Calculated properties

crystal; space group; case; functional; remark; result; measured
B2 CoFe; Pm-3m; -; AM05; -; "density of states within about 0.2 eV of the Fermi energy 0.828 states/eV per atom; average Fermi velocity 3.556 10⁵ m/s; electron spin polarization in an energy window around E_F -61.29 %; largest local magnetic moment (spin contribution) 2.719 μB"; ordered moment 3.05 μB (ordered CsCl type, for Fe, approximate)
hexagonal BaSrV2S6; P-6m2, No. 187; -; GGA-PBEsol; -; magnetic moment 0.1 μB/atom; -
tetragonal GdNi9Pb2; P4/mbm, No. 127; -; PBE+U; -; magnetic moment 0.0 μB/atom; -
monoclinic Be5Fe2Al4; C2/m, No. 12; biaxially strained by -1.2% in the (001) plane; GGA-PBE; -; "longest center-to-vertex distance in the Al coordination polyhedron 2.979 angstrom; strain component in the direction normal to (001) 0.559 %"; -
KH2N; P42/ncm; -; optB88-vdW; -; formation energy per atom -0.6 eV per atom; KH2N (P21/m): formation enthalpy -28.3 kcal/mol (298 K)
trigonal MoSSe; P3m1, No. 156; -; PBE+D3(BJ); -; calculated energy gap 0.6 eV; MoSSe (P3m1): band gap 1.96 eV (film, 1 layer, 13 K, scanning tunnelling spectroscopy)
tetragonal Zn3SeTe2; I-4m2, No. 119; -; B3LYP; -; calculated direct gap E_g,dir 2.380 eV; -
alpha-cristobalite SiO2; -; +1.5% shear, axes [110] and [001]; GGA-PBEsol; -; "average nearest-neighbor distance 1.618 angstrom; minimum first-shell coordination distance d_min of Si 1.617 angstrom; longest center-to-vertex distance in the Si coordination polyhedron 1.621 angstrom"; -
orthorhombic InGaSe2; I222, No. 23; -; GGA-PBEsol; without LO-TO splitting; ω_max(Γ) 250 cm^-1; -
trigonal Hg2Mg4Se5Te; P3m1, No. 156; -; GGA-PBEsol; -; formation energy per atom -0.8 eV per atom; -
ZrHfO4; P21; on the lattice of ZrTiO4; GGA-PBEsol; -; calculated energy gap 4.1 eV; -
tetragonal MnFe3; P4/mmm, No. 123; -; DFT-LDA; -; magnetic moment 1.8 μB/atom; -